Computed values

| crystal | space group | case | functional | remark | result | measured |
|---|---|---|---|---|---|---|
| Pd4Cu3Ge | I4/mmm | - | PET-MAD-S 1.6 (machine-learned potential) | - | ΔH$_{f}$ -0.26 eV atom⁻¹ | - |
| Ni$_{8}$Si | I4/mmm | - | PBEsol | - | single-crystal elastic constant C13 196.3 GPa; single-crystal elastic constant C33 311.4 GPa; single-crystal elastic constant C44 138.4 GPa; max. atomic spin moment m$_{s}$ 0.349 μB; Poisson's ratio (Voigt–Reuss–Hill average) 0.319; longitudinal sound velocity v$_{l}$ (polycrystalline) 6.413 km/s | - |
| TaMo$_{2}$W$_{3}$Al$_{2}$ | C2 | - | r2SCAN | - | lattice constant a 7.057 Å; cell length b 7.058 Å; c-axis length 5.015 Å; crystal density 13.01 g/cc; mean NN distance 2.571 Å; cell angle beta (conventional cell) 90.03 deg | - |
| Nb$_{4}$VC$_{3}$ | P6$_{3}$/mmc | lattice parameters set to Nb$_{4}$AlC$_{3}$ values | r2SCAN | - | net magnetization 0.33 μB/atom | - |
| Hf$_{4}$CoCu$_{3}$ | Pmm2 | - | r2SCAN | - | ΔH$_{f}$ -0.18 eV atom⁻¹ | - |
| HfZr2NbSe8 | I4/mmm | - | AM05 | doubtful: it includes the strain energy of another functional's geometry | ΔH$_{f}$ -0.84 eV atom⁻¹ | - |
| BiNi$_{2}$GaO$_{6}$ | R3 | - | PBEsol+SOC | - | net magnetization 0.20 μB/atom | - |
| UAuSb$_{2}$ | P4/nmm | +1% (001) biaxial strain | SevenNet-0 (machine-learned potential) | - | average volume per atom 24.1 Å³/atom | - |
| Cr$_{3}$GaC$_{2}$ | P6$_{3}$/mmc | +1% [11$\bar{2}$0] uniaxial strain, lateral dimensions fixed | HSE06 | - | mean density of states in a window of roughly ±0.4 eV centred on E$_{F}$ 0.275 states/eV per atom; spin polarization near the Fermi level 22.96 %; max. atomic spin moment m$_{s}$ 2.194 μB | - |
| Au$_{4}$In$_{3}$Sn$_{3}$Sb$_{2}$ | R3m | +1% (0001) biaxial strain | HSE06 | - | average volume per atom 25.1 Å³/atom | - |
| Pd$_{5}$Si | C2/m | - | SevenNet-l3i5 (machine-learned potential) | - | ΔH$_{f}$ -0.36 eV atom⁻¹ | - |
| Mg$_{3}$ZnGa$_{2}$P$_{2}$N$_{8}$ | P1 | - | PET-OMat-S (machine-learned potential) | - | average volume per atom 11.2 Å³/atom | - |
| CdTiCl$_{6}$ | R$\bar{3}$ | - | HSE06+BSE | - | binding energy E$_{b}$ of the lowest-energy direct exciton 1.018 eV; energy of the lowest optically active exciton 2.402 eV; optical absorption threshold at 10 per micron 2.349 eV | - |
| PbBi$_{2}$S$_{4}$ | R$\bar{3}$m | - | r²SCAN+rVV10 | - | reciprocal of the direction-averaged inverse hole effective mass 0.658 mₑ | - |
| InScN$_{2}$ | P3m1 | - | r²SCAN+rVV10 | - | average volume per atom 14.0 Å³/atom | - |
| PdNi$_{3}$Au$_{3}$In$_{5}$ | P3m1 | - | vdW-DF2 | - | mean density of states in a window of roughly ±0.4 eV centred on E$_{F}$ 0.488 states/eV per atom | - |
| Cd$_{2}$Zn$_{4}$S$_{2}$TeSe$_{3}$ | Cm | -2% strain applied along the [001] axis | HSE06 | - | longest Se bond length in the first coordination shell 2.682 Å; mean transverse strain ε$_{trans}$ 0.630 % | - |
| LiBi$_{4}$Nb$_{3}$O$_{14}$ | C2/c | shear strain of +3% between the [001] and [010] directions | DSH+SOC | - | calculated band-gap energy 4.46 eV | unstrained LiBi4Nb3O14 (C2/c): band gap = 3.0 eV (UV-visible spectra) |
| BiZnPTe | R-3m | - | HSE06+D3 | - | calculated minimum direct energy gap 0.998 eV | - |
| Cd3STe2 | Imm2 | - | PBEsol | - | calculated band-gap energy 0.49 eV | - |
| YCu2Sc2Te2O4 | I4/mmm | on the lattice of YCu2Bi2Te2O4 | rev-vdW-DF2 | - | mean density of states in a window of roughly ±0.4 eV centred on E$_{F}$ 0.149 states/eV per atom | - |
| wurtzite CdS | - | - | HSE06@PBE | - | calculated minimum direct energy gap 2.126 eV | band gap = 2.4 eV (bulk) |
| Cu7In | Fm-3m | - | PBEsol | - | average volume per atom 12.5 Å³/atom | - |
| Pd$_{3}$Pt$_{3}$NiSn | Amm2 | - | SevenNet-l3i5 (machine-learned potential) | - | average volume per atom 15.6 Å³/atom | - |